First-principles data

compound; space group; system; measured; theory; result
α-beryllia; -; [0001]–[1-100] shear strain: +5.4%; unstrained BeO (wurtzite, P63mc): band gap = 10.6 eV; DFT-HSE06; calculated smallest valence-to-conduction band gap at the same k-point 9.361 eV
TaSbO5; P4/n; -; -; DD-r2SCANH+SOC; calculated smallest valence-to-conduction band gap at the same k-point 5.298 eV
Mg2Si (magnesium silicide); Fm-3m, no. 225; +2.4% [001] uniaxial strain; unstrained Mg2Si (antifluorite, Fm-3m): smallest direct gap = 2.27 eV (E0 transition at k = 0, tentative assignment, electroreflectance); DFT-r2SCAN; calculated smallest valence-to-conduction band gap at the same k-point 2.281 eV
Al2PSb; R3m; -; -; HISS+SOC; calculated smallest valence-to-conduction band gap at the same k-point 1.385 eV
CsRbGe2F6; Pm; -; -; DFT (LDA); calculated smallest valence-to-conduction band gap at the same k-point 3.195 eV
BaSbO3; R-3, no. 148; -; BaSbO3 (breathing-distorted cubic perovskite, Fm-3m): smallest direct gap = 2.54 eV (powder, 300 K, diffuse reflectance spectroscopy); GW (G0W0 from r2SCAN); calculated smallest valence-to-conduction band gap at the same k-point 2.988 eV
CdSc2S4; P-42m, no. 111; -; CdSc2S4 (spinel, Fd-3m): band gap = 2.3 eV; DFT-HSE06; "calculated smallest valence-to-conduction band gap at the same k-point 3.495 eV; directionally averaged hole effective mass (harmonic mean) 1.592 m_0; shear modulus (VRH average) 12.08 GPa; modulus of elasticity (Hill average) 32.14 GPa; single-crystal elastic constant C11 42.90 GPa; single-crystal elastic constant C12 30.54 GPa"
B2PAs; Pmc21, no. 26; -; -; DFT-HSE06; calculated smallest valence-to-conduction band gap at the same k-point 1.806 eV
gamma-germanium monotelluride; -; (001) plane strained biaxially by +2%; -; DFT (LDA); calculated smallest valence-to-conduction band gap at the same k-point 0.624 eV
Ga2AlP3; I-4m2; +0.75% biaxial strain in the (001) plane; -; DFT-PBEsol; calculated smallest valence-to-conduction band gap at the same k-point 1.574 eV
Pb4SeTe3; P4/mmm, no. 123; (110) in-plane biaxial strain of +3%, no out-of-plane cell relaxation; -; r2SCAN+rVV10; calculated smallest valence-to-conduction band gap at the same k-point 0.653 eV
Ga6Se5S; P3m1, no. 156; at p = 1.5 GPa; -; HSE06+D3(BJ); calculated smallest valence-to-conduction band gap at the same k-point 1.863 eV